orthorhombic NiCoFe$_2$Ge$_8$ (space group Immm, orthorhombic), +1.6% (010) biaxial strain; DFT-PBEsol; net magnetic moment: 0.10 μB per atom
WFe2Zn (space group P4/mmm); DFT-PBEsol; net magnetic moment: 0.62 μB per atom
ε-Fe$_3$C, -2.25% (0001) biaxial strain; MS0; net magnetic moment: 1.58 μB per atom [expt.: unstrained Fe3C (cementite, Pnma): saturation moment per atom 1.2 μB (291 K, average per Fe atom at 18 C)]
hexagonal VNb$_4$C$_3$ (space group P6$_3$/mmc, hexagonal); DFT-r2SCAN; net magnetic moment: 0.33 μB per atom
CoFe (space group P-3m1); DFT-HSE06; net magnetic moment: 2.47 μB per atom [expt.: CoFe (Pm-3m): saturation moment per atom 2.5 μB (0 K)]
Ti2SiCrC4 (space group P3m1, No. 156), on the lattice of Ti2SiMoC4; DFT-HSE06; net magnetic moment: 0.25 μB per atom
orthorhombic Ta$_3$V$_2$TiGe$_3$ (space group Amm2, orthorhombic), applied [001]–[100] shear of +6.75%; MS1; net magnetic moment: 0.33 μB per atom
monoclinic Pd$_4$Mn$_3$Fe$_2$ (space group C2/m, monoclinic); DFT-PBEsol (remark: not the ground state); net magnetic moment: 1.99 μB per atom
tetragonal Ru$_2$NpSi$_2$ (space group I4/mmm, tetragonal); MVS; net magnetic moment: 0.64 μB per atom
UAsSe (space group I4/mmm); DFT-PBEsol; net magnetic moment: 0.70 μB per atom [expt.: UAsSe (P4/nmm): saturation moment per atom 0.43 μB (4.2 K, spontaneous moment from easy-axis magnetisation)]
orthorhombic NiGd$_2$PbO$_5$ (space group Immm, orthorhombic); DFT-r2SCAN; net magnetic moment: 1.78 μB per atom
rhombohedral NbFeBiSrO$_6$ (space group R3, rhombohedral); LDA+U; net magnetic moment: 0.40 μB per atom
rhombohedral Cr$_2$NiScO$_6$ (space group R3, rhombohedral); BLYP (remark: not the ground state); net magnetic moment: 0.56 μB per atom
tetragonal CoIrSc$_2$ (space group P4/mmm, tetragonal), ordering with P4/mmm symmetry, 67% of pairs unlike; DFT-r2SCAN; net magnetic moment: 0.09 μB per atom
cubic VPrO$_3$ (space group Pm$\bar{3}$m, cubic); v2-sregTM; net magnetic moment: 0.79 μB per atom
tetragonal USb$_2$ (space group P4/nmm, tetragonal); PBEsol+SOC; net magnetic moment: 0.00 μB per atom